DFT results

Calculations on RhPb2 in I4/mcm, no. 140 with PBE yield an atomic volume of 22.8 Å³ per atom. Experimentally, RhPb2 (I4/mcm) has a volume of 21.64 Å³/atom (diffraction).
Calculations on Co_Ni (site 1 of 2) in BaHfNi4Al6 in P6/mmm, no. 191 (1/12 substitution) with PBE yield a DOS near E_F (about ±0.4 eV) of 0.635 states/eV per atom, a spin polarization near E_F of -3.72 %, a net spin magnetisation per cell of 0.474 μB and a largest on-site spin moment of 0.407 μB.
Calculations on the (100) facet of rutile vanadium(IV) oxide (6.9 Å thick film) with vdW-DF-cx yield a net magnetic moment μ of 0.33 Bohr magnetons per atom.
With r2SCAN, we obtain for V_P (q = 0) (next to 3 Al and 1 Ga) in ordered Ga0.5Al0.5P in R3m, no. 160 (28 atoms per supercell) a net spin magnetisation per cell of 1 μB and a largest on-site spin moment of 0.179 μB.
Calculations on the (110) surface of rock-salt CaSe in Fm-3m (6.3 Å film) with PBE yield an avg. NN distance r_NN of 2.929 Å, a distance between the top and bottom atomic planes of the slab of 4.261 Å and a shortest interatomic contact of 2.874 Å.
Calculations on ordered Hf0.5Zr0.5O2 in I41/a, no. 88 with PBEsol (remark: doubtful) yield an avg. NN distance r_NN of 2.064 Å, an average distance from Hf to its 4 nearest neighbors of 2.084 Å and an average distance from Zr to its 4 nearest neighbors of 2.060 Å.
With HSE06, we obtain for a freestanding sheet of ordered GaTe0.5Se0.5 in P-3m1, no. 164 (N = 2 layers) an electron affinity (EA) of 3.96 eV.
With PBE, we obtain for a freestanding sheet of Zr3Cl2F4 an ionization potential of 4.47 eV.
Calculations on 3R-molybdenum(IV) selenide with LDA yield a hole eff. mass (directional harmonic avg.) of 0.888 m₀. As measured, MoSe2 (P63/mmc) has a hole mass of 0.6 m_e (monolayer, 80 K, micro-ARPES).
Calculations on the (010) facet of SrCaZn4P4 in C2/m, no. 12 (4.0 Å thick film) with r2SCAN yield an electron affinity (EA) of 2.48 eV.
Calculations on ordered Ta0.5Nb0.5Ru in P4/mmm, no. 123 with PBE yield a DOS near E_F (about ±0.2 eV) of 0.895 states/eV per atom and a ⟨v_F⟩ of 3.712 10⁵ m/s.
With PBE, we obtain for the (111) facet of fcc elemental tin (5.6 Å thick film) a work function φ of 3.97 eV. In experiments on Sn (phase not stated), the work function is 4.42 eV (polycrystal, less well substantiated, contact potential difference).
With r2SCAN, we obtain for the (11-20) facet of 6R-calcium disilicide (5.8 Å thick film) (remark: doubtful: it includes the strain energy of another functional's geometry) a surface energy σ of 0.87 J m⁻².
With PBEsol, we obtain for In_Ga (site 1 of 6) in Ga6PAs5 in P3m1, no. 156 (1/18 substitution) a substitution energy of 0.25 eV.
With PBE, we obtain for the (001) facet of B1 magnesium sulphide (12.9 Å thick film) an ionization potential of 5.52 eV.
With PET-OMat-S+D3(BJ) (machine-learned potential), we obtain for a freestanding sheet of Bi2Te2S in R-3m, no. 166 (N = 2 layers) a cleavage energy of 0.37 J m⁻².
Calculations on the (11-20) facet of wurtzite zinc(II) oxide (9.9 Å thick film) with HSE06 yield an ionization potential of 7.24 eV. Measurements on ZnO (P63mc) find an ionisation energy of 7.82 eV (photothreshold).
Calculations on V_Al (q = 0) in Ti4AlGeC2 in P-6m2, no. 187 (-1.2% biaxial strain in the (0001) plane of the ordered structure, 32-atom supercell) with PBE yield a DOS near E_F (about ±0.4 eV) of 0.520 states/eV per atom.
With PBE, we obtain for TaNbO5 in Pmc21 (remark: doubtful) a hole eff. mass (directional harmonic avg.) of 5.174 m₀.
Calculations on V_N (q = 0) in wurtzite gallium(III) nitride (36 atoms per supercell) with r2SCAN (remark: doubtful: the moment doesn't fit the electron count, so bands are partly filled on this k-mesh) yield a net spin magnetisation per cell of 0.555 μB and a largest on-site spin moment of 0.044 μB.
With PBE, we obtain for a neutral As vacancy (site 2 of 3) in Al5PAs3Sb in Imm2 (30-atom cell) (remark: doubtful: the moment doesn't fit the electron count, so bands are partly filled on this k-mesh) a net spin magnetisation per cell of 0.500 μB and a largest on-site spin moment of 0.019 μB.
Calculations on Li3AgMg2C4O12 in P1, no. 1 with PBEsol yield an average distance from Li to its 3 nearest neighbors of 1.978 Å.
Calculations on Cl_O (4-fold site) in NaCu7O4 in C2/m, no. 12 (1/8 substitution) with PBEsol yield a mean dopant–neighbour distance over the 4 closest atoms of 2.406 Å and a relative change in volume per atom of 0.779 %.
With vdW-DF-cx, we obtain for PdNi in Pmmn a net magnetic moment μ of 0.52 Bohr magnetons per atom.